DFT results

According to MACE-MPA-0+D3(BJ) (machine-learned potential), chalcopyrite silver thioaluminate (P = 2 GPa) has a cell volume per atom of 20 Å3/atom. Experimentally, AgAlS2 (I-42d) at ambient pressure has a volume of 20.80 Å³/atom (diffraction).
According to r2SCAN, monoclinic RbUO$_{3}$Cl (P2$_{1}$/m, #11) (+3% [100] uniaxial strain) has a cell volume per atom of 22 Å3/atom. As measured, unstrained RbUO3Cl (P21/m) has a volume of 20.88 Å³/atom (296 K, diffraction).
According to PET-OMat-S (machine-learned potential), orthorhombic NiAgCu$_{12}$Ge$_{2}$ (Imm2, #44) has a cell volume per atom of 13 Å3/atom.
According to PBEsol, tetragonal FeMnAl$_{2}$ (P4/mmm, #123) has a cell volume per atom of 12 Å3/atom.
At the MACE-MPA-0 (machine-learned potential) level, rhombohedral KSc$_{2}$NbO$_{6}$ (R3, #146) shows a cell volume per atom of 13 Å3/atom.
At the PET-OMat-S (machine-learned potential) level, Sr2Cu3O5 (Immm) shows a cell volume per atom of 13 Å3/atom.
According to HSEsol, tetragonal MnCo$_{2}$Ga$_{3}$ (P4/mmm, #123) (remark: doubtful: the run may have ended in a false, metastable or unconverged electronic or spin state) has a cell volume per atom of 12 Å3/atom.
According to PBEsol, tetragonal Pd$_{6}$NiAg (P4/mmm, #123) (+0.5% [001] uniaxial strain) has a cell volume per atom of 14 Å3/atom.
According to r2SCAN, tetragonal Pt$_{5}$ZnP (P4/mmm, #123) has a cell volume per atom of 15 Å3/atom.
According to LDA, tetragonal Y$_{2}$Sn (P4/nmm, #129) has a cell volume per atom of 27 Å3/atom.
At the r²SCAN+D3(BJ) level, carbon dioxide phase III (P = 4 GPa) shows a cell volume per atom of 11 Å3/atom. As measured, CO2 (Pa-3) at ambient pressure has a volume of 14.82 Å³/atom (150 K, diffraction).
According to PBEsol, tetragonal Sc$_{4}$RhAg$_{3}$ (P4/mmm, #123) has a cell volume per atom of 19 Å3/atom.
According to r²SCAN+rVV10, monoclinic C$_{2}$H$_{12}$Ga$_{2}$N$_{2}$ (P2$_{1}$/c, #14) (P = 2 GPa) has a cell volume per atom of 8 Å3/atom.
According to PET-MAD-S 1.6 (machine-learned potential), trigonal Ti$_{8}$Al$_{4}$CN$_{3}$ (P$\bar{3}$m1, #164) (-1% [1$\bar{1}$00] uniaxial strain) has a cell volume per atom of 13 Å3/atom.
At the PBEsol level, monoclinic PbCd$_{2}$ZnSe$_{4}$ (Pm, #6) (ordered, space group Pm, 62% unlike pairs) shows a cell volume per atom of 28 Å3/atom.
At the r2SCAN level, LiIBr₂ (R3̄m) shows a cell volume per atom of 32 Å3/atom.
At the r2SCAN level, orthorhombic RhSbS (Pmn2$_{1}$, #31) (-0.75% [100] uniaxial strain) shows a cell volume per atom of 19 Å3/atom.
At the HSE06 level, tetragonal Li$_{2}$SrGeSe$_{4}$ (I$\bar{4}$2m, #121) (P = 1 GPa) shows a cell volume per atom of 24 Å3/atom.
According to SCAN+rVV10, monoclinic Ca$_{2}$LaInS$_{4}$ (P2/m, #10) ((001) biaxial strain, ε = -1.2%) has a cell volume per atom of 25 Å3/atom.
At the r2SCAN level, Cu3Au-type Pt$_{3}$Sn shows a cell volume per atom of 16 Å3/atom. When it is measured, the volume is 16.00 Å³/atom (diffraction).
At the SevenNet-l3i5 (machine-learned potential) level, hexagonal MnCo$_{7}$ (P$\bar{6}$m2, #187) shows a cell volume per atom of 10 Å3/atom.
According to r²SCAN+D3(BJ), monoclinic TiPt$_{2}$Se$_{6}$ (C2/m, #12) has a cell volume per atom of 22 Å3/atom.
According to r2SCAN, monoclinic Pd$_{6}$MnNiS$_{8}$ (P2/m, #10) (+0.5% [100] uniaxial strain) has a cell volume per atom of 17 Å3/atom.
According to r2SCAN, Ga3AlPAs3 (Pmm2) (+3% uniaxial strain along [100]) has a cell volume per atom of 22 Å3/atom.